First-principles data

1. Bi2InSc6S3 in C2/m, on the lattice of Sc6InGa2S3: DFT (LDA) calculated energy gap 0.0 eV
2. GaAl3La2 in Pmm2: HISS calculated energy gap 0.0 eV
3. Sn2YLa in P4/mmm: HISS calculated energy gap 0.0 eV
4. cubic perovskite SrFeO3 in Pm-3m: rVV10+U calculated energy gap 0.0 eV [experimental value: SrFeO3 (Pm-3m): band gap 0.0 eV (film, ellipsometry)]
5. HfNa2Li2Te4 in C222: DFT (r2SCAN) calculated energy gap 2.9 eV
6. BeBaSbH in P3m1, on the lattice of SrBeSbH: AM05 calculated energy gap 1.3 eV
7. cubic perovskite MoPbO3 in Pm-3m: hybrid DFT (HSE06) calculated energy gap 0.0 eV
8. Cd3MgS4 in P-43m, -2.4% biaxial strain in the (001) plane: hybrid DFT (HSE06) calculated energy gap 2.6 eV
9. Pd5Mg in Cmmm, at 3 GPa: hybrid DFT (HSE06) calculated energy gap 0.0 eV
10. Ag3SO4F in P-43m, at 8 GPa: DFT (r2SCAN) calculated energy gap 1.2 eV
11. seleninyl difluoride in Pca21, at 2 GPa: HSE06+D3(BJ) calculated energy gap 5.3 eV
12. GaCaSrSbO6 in I-4: hybrid DFT (HSE06) calculated energy gap 3.7 eV